Within DFT-PBE, Sr2SiCO6 in R32 is found to have a calculated band gap of 3.33 eV.
SbGaSe2Te in Cm (-1.5% biaxial strain in the (100) plane, other dimensions held) was studied in PBE+D3(BJ), where its calculated band gap equals 0.00 eV.
When Ga0.5In0.5Sb (alloy, F-43m) is measured, the band gap is 0.43 eV. GaInSb2 in Cm (Cm order with 54% unlike pairs) was studied in DFT (LDA), where its calculated band gap equals 0.00 eV.
SnGe3O8 in Cmmm (-1.5% uniaxial strain along [001]) was studied in PBE0@PBE, where its calculated band gap equals 3.47 eV.
Within HSE06@PBE, Ga2S2Te in I41md (at 1 GPa) is found to have a calculated band gap of 2.78 eV.
W2MoS6 in P3m1 (+3% biaxial strain in the (0001) plane, other dimensions held) was studied in rVV10, where its calculated band gap equals 0.30 eV.
An isolated sheet of ReTiS4 (+1.5% biaxial strain in its plane) was studied in rSCAN, where its calculated band gap equals 0.00 eV.
Ru2CaBaO6 in Imm2 was studied in AM05, where its calculated band gap equals 0.00 eV.
Within HSE06@PBE, WGePbO6 in P2 is found to have a calculated band gap of 4.87 eV.
An isolated sheet of SnO (tin monoxide) (+2% uniaxial strain in its plane, at right angles to a shortest lattice vector) was studied in HSE06@PBE, where its calculated band gap equals 3.29 eV.
GeSi3 in C2/m (-0.75% uniaxial strain along [100]) was studied in HSE06@PBE, where its calculated band gap equals 1.06 eV.
SrSiSb in R3 (at 0.5 GPa) was studied in DFT-PBEsol, where its calculated band gap equals 0.00 eV.
Experiment gives InGaO3 (C2/m) a band gap of 3.3 eV (β-Ga2O3 type, approximate). Within HSE06@PBE, monoclinic InGaO3 in C2/m is found to have a calculated band gap of 3.36 eV.
Cd2MgZnTe4 in Aem2 was studied in HSE06@PBE, where its calculated band gap equals 1.79 eV.
Within DFT-PBEsol, ZnCd2Mg3Se6 in P1 (P1 order with 50% unlike pairs) is found to have a calculated band gap of 1.46 eV.
Within HSE06@PBE, Mo2W2S7Se in P3m1 is found to have a calculated band gap of 1.18 eV.
Within DFT-HSE06, a sheet of ZrAsBr (+2% biaxial strain in its plane) is found to have a calculated band gap of 2.64 eV.
In experiments on Pd (Fm-3m) at ambient pressure, the band gap is 0 eV (a metal, no gap). Within LDA (VWN), Pd (palladium) in Fm-3m (at 7.5 GPa) is found to have a calculated band gap of 0.00 eV.
Within vdW-DF-cx, Sn6CuAg5 in P-3m1 (-1.5% biaxial strain in the (0001) plane) is found to have a calculated band gap of 0.00 eV.
CdPbS2 in P3m1 (at 1.5 GPa) was studied in PBE0, where its calculated band gap equals 2.39 eV.
Experiment gives ZnSe0.5Te0.5 (alloy, F-43m) a band gap of 2.12 eV. Within DFT-HSE06, Zn2SeTe in Amm2 is found to have a calculated band gap of 0.00 eV.
TiSnPb2O6 in Fm-3m was studied in DFT (LDA), where its calculated band gap equals 2.59 eV.
InCuAu in Cmcm (-1% biaxial strain in the (001) plane) was studied in DFT-PBE, where its calculated band gap equals 0.00 eV.
Within PBE+D3, Mg3Zn4S2Se5 in R3m (+1.12% shear strain between [1-100] and [0001]) is found to have a calculated band gap of 1.39 eV.
Al2GaP3 in I-4m2 was studied in DFT-PBEsol, where its calculated band gap equals 1.45 eV.
Experimentally, unstrained BN (hexagonal, P63/mmc) has a band gap of 6.4 eV (approximate). Within GW (G0W0 from PBE), w-boron nitride in P63mc (-0.75% biaxial strain in the (0001) plane) is found to have a calculated band gap of 6.69 eV.
In experiments on CuAl0.5Ga0.5O2 (alloy, R-3m), the band gap is 2.84 eV (optical absorption). Within DFT-HSE06, Cu2GaAlO4 in P-3m1 is found to have a calculated band gap of 2.70 eV.
Ga6AsN5 in P31m was studied in HSE06@PBE, where its calculated band gap equals 2.05 eV.
Within DFT (LDA), NiPd2ZrGe4 in Pm is found to have a calculated band gap of 0.00 eV.
Li2TaNbO6 in C2 was studied in HSE06@PBE, where its calculated band gap equals 5.78 eV.
Within HSE06@PBE, Lu2CH2 in I-4m2 is found to have a calculated band gap of 1.14 eV.
As measured, unstrained SiC (2H, P63mc) has a band gap of 3.2 eV. Within HSE06@PBE, 2H-SiC in P63mc (-0.75% biaxial strain in the (10-10) plane) is found to have a calculated band gap of 3.18 eV.